{"formula": "hexagonal NbSSe", "sg": "P6_3mc", "xc": "PBE+D3(BJ)", "average volume per atom [Å3/atom]": 20.0}
{"formula": "tetragonal SrAgNiAs2", "sg": "I-4m2", "case": "+1% biaxial strain in the (001) plane", "xc": "DFT-PBEsol", "average volume per atom [Å3/atom]": 19.3}
{"formula": "hexagonal La5Sn3", "sg": "P6_3/mcm", "xc": "DFT-r2SCAN", "average volume per atom [Å3/atom]": 34.7}
{"formula": "tetragonal LaC2", "sg": "I4/mmm", "xc": "SevenNet-0 (machine-learned potential)", "average volume per atom [Å3/atom]": 17.1, "measured": "volume = 16.95 Å³/atom (diffraction)"}
{"formula": "orthorhombic ScVSi2", "sg": "Pmc2_1", "case": "+1.5% uniaxial strain along [001]", "xc": "DFT-PBEsol", "average volume per atom [Å3/atom]": 15.1}
{"formula": "HfSiO4", "sg": "Cmmm", "case": "at 4.5 GPa", "xc": "DFT-PBEsol", "average volume per atom [Å3/atom]": 9.9, "measured": "HfSiO4 (I41/amd) at ambient pressure: volume = 10.73 Å³/atom (diffraction)"}
{"formula": "tetragonal Cr2As", "sg": "P4/nmm", "xc": "DFT-PBEsol", "remark": "doubtful", "average volume per atom [Å3/atom]": 12.8, "measured": "volume = 13.64 Å³/atom (diffraction)"}
{"formula": "2H-copper scandium oxide", "sg": "P6_3/mmc", "case": "-2% biaxial strain in the (0001) plane", "xc": "DFT-PBE", "average volume per atom [Å3/atom]": 12.7, "measured": "unstrained CuScO2 (P63/mmc): volume = 12.79 Å³/atom (250 K, diffraction)"}
{"formula": "ZrGe", "sg": "Cmcm", "xc": "DFT-PBEsol", "average volume per atom [Å3/atom]": 20.8}
{"formula": "AsCu3", "sg": "Pm-3m", "xc": "LDA+SOC", "average volume per atom [Å3/atom]": 12.1, "measured": "AsCu3 (P-3c1): volume = 13.48 Å³/atom (diffraction)"}
{"formula": "orthorhombic silicon dioxide", "sg": "Pna2_1", "case": "-3% uniaxial strain along [001]", "xc": "Tersoff (force field)", "average volume per atom [Å3/atom]": 15.6, "measured": "unstrained SiO2 (P3221): volume = 12.54 Å³/atom (diffraction)"}
{"formula": "cubic ordered Mg0.75Zn0.25Te", "sg": "P-43m", "case": "+1% biaxial strain in the (111) plane", "xc": "PET-OMat-S+D3(BJ) (machine-learned potential)", "average volume per atom [Å3/atom]": 32.2}
{"formula": "monoclinic ordered BaI0.25Cl1.75", "sg": "Pm", "xc": "PET-OMat-S (machine-learned potential)", "average volume per atom [Å3/atom]": 32.1}
{"formula": "2H-gallium(III) antimonide", "xc": "DFT-PBEsol", "average volume per atom [Å3/atom]": 28.4}
{"formula": "tetragonal CdPbO2", "sg": "P4mm", "xc": "rev-vdW-DF2", "average volume per atom [Å3/atom]": 17.8}
{"formula": "zinc-blende CdTe", "sg": "F-43m", "xc": "MACE-MPA-0+D3(BJ) (machine-learned potential)", "average volume per atom [Å3/atom]": 35.1, "measured": "volume = 34.01 Å³/atom (diffraction)"}